DFT results

| Compound | Space group | Case | Method | Volume per atom [A^3/atom] | expt. |
|---|---|---|---|---|---|
| monoclinic HfTiS₃Se | Cm | - | rev-vdW-DF2 | 21.1 | - |
| orthorhombic SbB₃N₄ | Amm2 | - | optB88-vdW | 12.2 | - |
| Ga2BPAs2 | Imm2 | +3% biaxial strain in the (001) plane | PET-OMat-S (machine-learned potential) | 19.8 | - |
| tetragonal HfFeAl₅ intermetallic | P4/mmm | biaxial ε∥ = -2.4%, (110) plane | r2SCAN | 15.3 | - |
| orthorhombic Au₂Ag₆Bi intermetallic | Immm | at 3 gigapascals | r2SCAN | 18.3 | - |
| ZrTiPd2 | P4/mmm | -0.5% biaxial strain in the (001) plane | PBEsol | 16.5 | - |
| trigonal VSn₂PtS₈ (vanadium tin platinum sulfide) | P3̄m1 | ferromagnetic order | rev-vdW-DF2 | 20.5 | - |
| Al6C3N2 | R-3m | at 12 GPa | r2SCAN | 10.5 | Al6C3N2 (R-3m) at ambient pressure: volume 11.08 Å³/atom (diffraction) |
| cubic PuPd₃C (plutonium palladium carbide) | Pm3̄m | - | LDA | 15.0 | - |
| trigonal In₅AlN₄Sb₂ | P3m1 | - | r2SCAN+SOC | 19.2 | - |
| monoclinic SrAg₂S₂ (strontium silver sulfide) | C2/c | - | HSE06 | 23.5 | - |
| CuPt-ordered Ga₂PAs | - | at 0.5 gigapascals | GFN1-xTB (tight binding) | 23.0 | - |